{"formula": "tetragonal W3P", "sg": "I-42m", "xc": "PBEsol", "mean atomic volume [Å³/atom]": 14.4}
{"formula": "rhombohedral RbCd4As3", "sg": "R-3m", "xc": "r2SCAN+rVV10", "mean atomic volume [Å³/atom]": 26.7, "measured": "volume = 26.70 Å³/atom (200 K, diffraction)"}
{"formula": "LiBa2Fe2N3", "sg": "C2/c", "xc": "r²SCAN", "mean atomic volume [Å³/atom]": 17.2}
{"formula": "tetragonal ScPd5Te", "sg": "P4/mmm", "xc": "r²SCAN", "mean atomic volume [Å³/atom]": 17.4}